DFT results

formula & space group & system & measured & method & remark & result \\
\hline
Bi1 Sc1 Se2 Te1 & - & 2D slab, two layers, parallel, Te over a deeper Se & - & PBE+D3(BJ) & - & a 4.045 Å; average nearest-neighbour interatomic distance 2.825 Å; thickness between the outermost atoms 16.52 Å; center-to-center interlayer distance 9.744 Å \\
Pt1 S2 & - & 2D slab, two layers, parallel, S over Pt & - & PET-OMat-S+D3(BJ) (machine-learned potential) & - & interlayer binding energy of the bilayer 0.432 J/m2 \\
Se1 Sn1 Te1 & - & 2D slab & - & r²SCAN+D3(BJ) & - & density of states within about 0.2 eV of the Fermi energy 0.304 states/eV per atom \\
SnS2 & - & sheet, two layers, parallel, S over S & - & PBE+D3(BJ) & - & a 3.658 Å; average nearest-neighbour interatomic distance 2.582 Å; thickness between the outermost atoms 9.563 Å; center-to-center interlayer distance 6.592 Å \\
AlGaN2 & P3m1 & 3 + 3 superlattice & - & PBE0@PBE & - & computed energy gap 4.6 eV \\
H1 Si3 & - & 2D slab, two layers, parallel, H over a hollow & - & PBE0@PBE & - & IP 5.3 eV \\
B1 P1 & - & 2D slab, two layers, turned 180°, B over a hollow & - & LDA & - & CBM depth below vacuum 4.5 eV \\
TiTaWVC2 & Pm & 1 + 1 superlattice & - & PBE & doubtful: the average over energy may be far from the value at the Fermi level itself, and can even change the other way & density of states within about 0.4 eV of the Fermi energy 0.470 states/eV per atom \\
Mo1 S2 & - & 2D slab, two layers, turned 180°, S over a hollow & - & PBE & - & computed energy gap 1.3 eV \\
Bi3 N4 & - & 2D slab, two layers, parallel, N over Bi & - & PBE+D3(BJ) & - & density of states within about 0.2 eV of the Fermi energy 0.569 states/eV per atom; interlayer binding energy of the bilayer 1.128 J/m2 \\
YAlSi & Cmcm & - & - & LDA & - & enthalpy of formation -0.7 eV per atom \\
Ga1 In1 S2 & - & 2D slab & - & r²SCAN & doubtful: it includes the strain energy of another functional's geometry & enthalpy of formation -0.7 eV per atom \\
S1 Ta1 Te1 & - & 2D slab, two layers, turned 180°, S over S & - & PBE+D3(BJ) & doubtful & WF 4.2 eV \\
Br2 Fe1 & - & 2D slab & - & LDA & - & total magnetic moment per atom 1.3 μB per atom \\
Cd1 Mg1 O4 Zn2 & No. 156 & 2 + 2 superlattice & - & SevenNet-0 (machine-learned potential) & - & enthalpy of formation -1.6 eV per atom \\
PtO2 & - & sheet & - & HSE06@PBE & - & computed energy gap 3.2 eV \\
In1 S1 Se1 Ta1 & No. 25 & 1 + 1 superlattice & - & MACE-MPA-0 (machine-learned potential) & - & VRH shear modulus G 20.60 GPa; Hill-averaged Young's modulus 53.97 GPa; Hill-averaged Poisson ratio 0.310; longitudinal sound speed in the polycrystalline material 3.201 km/s; transverse wave speed cT in a polycrystalline solid 1.679 km/s; Debye temperature from elastic wave velocities 196.3 K \\
Fe1 Mn1 Pb4 Se4 Te2 & No. 156 & 2 + 2 superlattice & - & PET-OMat-S (machine-learned potential) & - & volume per atom 28 Å³/atom \\
HfTiSi2 & Pmc21 & 1 + 1 superlattice & - & PBEsol & - & volume per atom 16 Å³/atom \\
In4AsPSb2 & Pc & 2 + 2 superlattice & - & SevenNet-0 (machine-learned potential) & - & VRH shear modulus G 12.03 GPa; Hill-averaged Young's modulus 32.67 GPa; Hill-averaged Poisson ratio 0.358; empirical Vickers hardness estimate 1.816 GPa; longitudinal sound speed in the polycrystalline material 3.228 km/s; transverse wave speed cT in a polycrystalline solid 1.518 km/s \\
Si2 Ti1 Zr1 & No. 31 & - & - & PBE & - & density of states within about 0.4 eV of the Fermi energy 0.384 states/eV per atom \\
Ru2IrNi & I4/mmm & - & - & MACE-MPA-0 (machine-learned potential) & - & bulk elastic modulus 314 GPa \\
Cu2AgIn & P4/mmm & - & - & PBEsol & - & volume per atom 15 Å³/atom \\
Zr4C2SeS & P-6m2 & 1 + 1 superlattice & - & MACE-MPA-0 (machine-learned potential) & - & enthalpy of formation -1.3 eV per atom \\
Pb2Sn2S2TeSe & Pm & 1 + 1 superlattice & - & r²SCAN & doubtful & me* 0.33 m₀ \\
S2 V1 & - & 2D slab, two layers, parallel, S over V & - & LDA & doubtful & interlayer binding energy of the bilayer 0.338 J/m2 \\
Al2 Mn1 Ni3 Zn2 & No. 123 & 4 + 4 superlattice & - & MACE-MPA-0 (machine-learned potential) & - & VRH shear modulus G 43.87 GPa; Hill-averaged Young's modulus 118.1 GPa; single-crystal elastic constant C11 177.0 GPa; single-crystal elastic constant C12 104.4 GPa; single-crystal elastic constant C13 125.9 GPa; single-crystal elastic constant C33 123.4 GPa \\
Ag4 La1 Th1 & No. 191 & 1 + 1 superlattice & - & r²SCAN & - & enthalpy of formation -0.2 eV per atom \\
C3 Nb1 Ta1 Ti1 & No. 156 & - & - & r²SCAN & - & volume per atom 11 Å³/atom \\
Ge2 S1 Se1 & No. 26 & - & Ge2 S1 Se1 (alloy, Pnma): band gap 1.28 eV (optical absorption) & HSE06@PBE & - & computed energy gap 1.7 eV \\
WMoS4 & P-6m2 & - & WMoS4 (alloy, P63/mmc): band gap 1.4 eV (photoluminescence at ambient conditions) & rev-vdW-DF2 & - & computed energy gap 0.8 eV \\
Mo1 Te2 & - & 2D slab, two layers, turned 180°, Te over a hollow & - & rev-vdW-DF2 & - & a 3.535 Å; average nearest-neighbour interatomic distance 2.730 Å; thickness between the outermost atoms 10.84 Å; center-to-center interlayer distance 7.217 Å \\